Simulation summary

formula	space group	theory	remark	volume per atom [Å^3/atom]	measured
rammelsbergite (NiAs2)	Pnnm	PBEsol	-	16.1	volume 16.29 Å³/atom (diffraction)
B3AlSb3As	Pmm2	MACE-MPA-0 (machine-learned potential)	-	19.5	-
InCs2Br5	P4/mmm	B3LYP	-	45.9	-
TaHfSe	P4/nmm	HSE06+D3(BJ)	-	18.5	-
Cd5SeTe4	I-4m2	MACE-MPA-0 (machine-learned potential)	-	35.4	-
NaAgGa2Te4	I-4	HSE06	-	32.6	-
Mo2WVSi8	Cmm2	r²SCAN	-	13.2	-
Hf3MgN	Cmcm	PET-OMAD-S (machine-learned potential)	-	17.5	-
SnIn2SiO6	P31m	BLYP	-	16.8	-
TaHf2C2N	P3m1	PBEsol	-	11.6	-
In2Te	C2/m	PBEsol	-	29.5	-
In8Ir3Co	P422	MACE-MPA-0 (machine-learned potential)	-	20.3	-
Zr2YN3	I4/mmm	r²SCAN+D3(BJ)	-	12.7	-
Ni2WTi3	P4/mmm	EAM (force field)	doubtful: it relaxed to a cell whose proportions differ from the given one's by over 8%	15.1	-
GaHgZnAgS2Se2	Cm	PBEsol	-	23.2	-
Ta2W	Cmcm	EAM (force field)	-	17.2	-